First-principles data

Crystal  Space group  System  experiment  Functional  Remark  Result
ZnHg2MgS4  Pmm2, orthorhombic  -  -  PBEsol  -  calculated widest gap near the Fermi level 0.591 eV; calculated gap between filled and empty levels 0.591 eV
ZrO2 (010) surface  Pnma, orthorhombic  3.4 Å film  ZrO2 (phase not stated): electron affinity 2.4 eV  PBEsol  -  electron affinity 2.9 eV
Pt2SeTe3  Cm, monoclinic  -  -  PBEsol  -  volume 23 Å³ per atom
Al2NiRh (110) surface  P4/mmm, tetragonal  8.4 Å film  -  PBE  -  surface energy 1.6 J/m²
orthorhombic tridymite (SiO2)  C2221  -  SiO2 (P42/mnm): optical gap 8.75 eV (single crystal, 290 K, optical absorption threshold)  HSE06@PBE  -  calculated smallest direct gap 7.355 eV
MoTe4Br  P-1, triclinic  2D sheet, 2 layers  -  LDA  -  electron affinity 4.3 eV
theta-Al2O3 (100) surface  -  17.4 Å film  -  WC  -  ionization potential 7.0 eV
Al2Hf5C3  R-3m, rhombohedral  neutral antisite carbon on the aluminum sublattice (CAl), 30-atom cell, from the pure elements  -  PET-OMAD-S (machine-learned potential)  -  formation energy 2.8 eV
purple plague (Al2Au)  Fm-3m, cubic  (111) surface, 3.5 Å film  bulk Al2Au (Fm-3m): band gap 0 eV (a metal, no gap)  PBEsol  -  calculated band gap 0.0 eV
AuPt (10-10) surface  R-3m, rhombohedral  4.9 Å film  -  PBE  -  work function 5.7 eV
PbGeP2  P3m1, trigonal  -  -  r²SCAN+D3(BJ)  -  calculated band gap 0.4 eV
VTaTe8  P422, tetragonal  -  -  RPBE  -  density of states within about 0.4 eV of the Fermi level 0.325 states/eV per atom; spin polarisation near the Fermi level 2.91 %; largest spin moment on one atom 1.211 μB
PtNi  -  (100)-cut slab, about 9 Å thick ({111} on the underlying cubic axes), with Pd for the outermost Pt  -  PBE  -  net magnetic moment 0.6 μB per atom
ZrHfSSe3  Pm, monoclinic  -  -  SevenNet-l3i5+D3(BJ) (machine-learned potential)  without LO-TO splitting  highest zone-center phonon frequency 318 cm⁻¹
SnGe  P-6m2  -  -  WC  -  calculated band gap 0.0 eV
C  -  substitutional nitrogen dopant (NC) in a sheet, 1 in 32  -  HSE06  doubtful  work function 3.5 eV